Calculated properties

formula	space group	system	experimental value	theory	remark	result
grumiplucite (HgBi$_2$S$_4$)	-	-	band gap 1.41 eV (powder, diffuse reflectance)	hybrid DFT (HSE06)	-	calculated minimum vertical band gap 2.063 eV
tetragonal ZnBe$_4$Se$_2$Te$_3$	#119	-	-	hybrid DFT (HSE06)	-	calculated minimum vertical band gap 2.435 eV
cubic Mg$_3$PBr$_3$	#221	-	-	hybrid DFT (HSE06)	-	calculated minimum vertical band gap 2.403 eV; m$_h$* (harmonic average over directions) 0.540 m_e; shear modulus (VRH average) 33.83 GPa; VRH Young's modulus 83.06 GPa; C11 97.40 GPa; C12 27.54 GPa
rhombohedral LaZnPO	#166	-4.5% uniaxial strain along [11-20], other dimensions held	unstrained LaZnPO (P4/nmm): band gap 1.5 eV (approximate)	hybrid DFT (HSE06)	-	calculated minimum vertical band gap 2.021 eV; elastic strain energy 22.88 meV atom⁻¹; stress along the uniaxial loading direction (positive for tension) -9.125 GPa
tetragonal Ga$_2$S$_2$Te	#109	-0.75% biaxial strain in the (110) plane	-	r2SCAN50	-	calculated minimum vertical band gap 5.547 eV
cubic KBaHgSb	#216	-	-	DFT (r2SCAN)	-	calculated minimum vertical band gap 1.465 eV
cubic MgZrIrIn	#216	-	-	LAK	-	calculated minimum vertical band gap 1.565 eV
orthorhombic TiS$_2$	#61	-	-	hybrid DFT (HSE06)	-	calculated minimum vertical band gap 1.192 eV
tetragonal AgCuIn$_2$S$_4$	#121	-	-	hybrid DFT (HSE06)	-	calculated minimum vertical band gap 1.142 eV; m$_h$* (harmonic average over directions) 0.384 m_e
monoclinic KCdClBr$_2$	#11	on the lattice of RbCdClBr2	-	TASK	-	calculated minimum vertical band gap 4.885 eV
zircon-type ScVO4	I41/amd	-	optical gap 3.49 eV (77 K, lowest band of the luminescence excitation spectrum)	hybrid DFT (HSE06)	-	calculated minimum vertical band gap 4.137 eV
orthorhombic Pb$_3$CaTe$_4$	#65	-	-	hybrid DFT (HSE06)	-	calculated minimum vertical band gap 1.299 eV
MgHgTe2	Pmn21	at 4 GPa	-	hybrid DFT (HSE06)	doubtful: two programs disagree under PBEsol	calculated minimum vertical band gap 1.633 eV
hexagonal GeSiC$_2$	#187	-1% uniaxial strain along [11-20]	-	rev-vdW-DF2	-	calculated minimum vertical band gap 1.635 eV
tetragonal RbSrBi	#129	-	-	DFT (LDA)	-	calculated minimum vertical band gap 0.495 eV
tetragonal MgZnTe$_2$	#115	-	-	rSCAN	-	calculated minimum vertical band gap 2.058 eV